First-principles data

We ran PBEsol on Ga2AlN2P (P3m1) and found that its theoretical electronic band gap is 0.00 eV.
We ran LDA on Ge2HfSe2Te2 (C2/m) and found that its theoretical electronic band gap is 0.00 eV.
We ran HSE06 on CdZnKBO3Cl2 (R3) (at 0.5 GPa) and found that its theoretical electronic band gap is 4.73 eV.
We ran HSE06 on Co4EuP3 (P4/mmm) (+1% biaxial strain in the (001) plane) and found that its theoretical electronic band gap is 0.00 eV.
When MnTiHfCa3O9 (P3m1) is calculated with DD-r2SCANH, the theoretical electronic band gap is 3.85 eV.
When CdI2-type vanadium ditelluride (-0.5% uniaxial strain along [0001]) is calculated with rev-vdW-DF2+SOC, the theoretical electronic band gap is 0.00 eV.
When SnMgBr6 (R-3) is calculated with GLLB-SC, the theoretical electronic band gap is 2.71 eV.
We ran PBEsol on Ti5ZnTl2 (I4/mmm) and found that its theoretical electronic band gap is 0.00 eV.
We ran rev-vdW-DF2 on TiN2O6F2 (P-3m1) and found that its theoretical electronic band gap is 1.24 eV.
We ran HSE06 on CdSrNa2Sb2 (P-4m2) and found that its theoretical electronic band gap is 0.92 eV.
When beta-manganese monoboride (spins up-up-down-down) is calculated with SOGGA, the theoretical electronic band gap is 0.00 eV. Experiment gives MnB (Pnma) a band gap of 0 eV (a metal, no gap).
When HgZn3Se4 (Fmm2) (Amm2 order) is calculated with PBE0, the theoretical electronic band gap is 2.25 eV.
When FrKMnF5 (Pmmm) (+5.4% shear strain between [001] and [100]) is calculated with r2SCAN, the theoretical electronic band gap is 1.67 eV.
When alpha-tungsten hexachloride (+2.25% shear strain between [1-100] and [11-20]) is calculated with HSE06+D3, the theoretical electronic band gap is 2.76 eV.
We ran LDA on TlSbSe (Cm) and found that its theoretical electronic band gap is 0.00 eV.
We ran rVV10 on C8H6N2S6 (P21/c) (at 2 GPa) and found that its theoretical electronic band gap is 0.27 eV.
When Mg3HfTi2Pd6 (Cmmm) is calculated with r2SCAN+rVV10, the theoretical electronic band gap is 0.00 eV.
When MoCs2Br5I (I4mm) (-0.75% biaxial strain in the (001) plane) is calculated with HSE06 (remark: doubtful: the run may have ended in a false, metastable or unconverged electronic or spin state), the theoretical electronic band gap is 0.00 eV.
When Zr3SSe5 (Cm) is calculated with HSE06, the theoretical electronic band gap is 1.08 eV.
When rosiaite-type lead metaantimonate (-4.5% biaxial strain in the (0001) plane) is calculated with PBE0@PBE, the theoretical electronic band gap is 4.61 eV. When unstrained PbSb2O6 (P-31m) is measured, the band gap is 3.54 eV (powder, UV-vis diffuse reflectance).
We ran PBEsol on Be3Pb3S2Se4 (Cm) and found that its theoretical electronic band gap is 0.87 eV.
When Cr4NbTa11 (Pm-3m) (-2% uniaxial strain along [111]) is calculated with r2SCAN, the theoretical electronic band gap is 0.00 eV.
We ran r2SCAN on SnPbSeTe (P4mm) and found that its theoretical electronic band gap is 0.25 eV.
We ran HSE06 on Hg3Sn2Se2Te3 (C2/m) and found that its theoretical electronic band gap is 0.00 eV.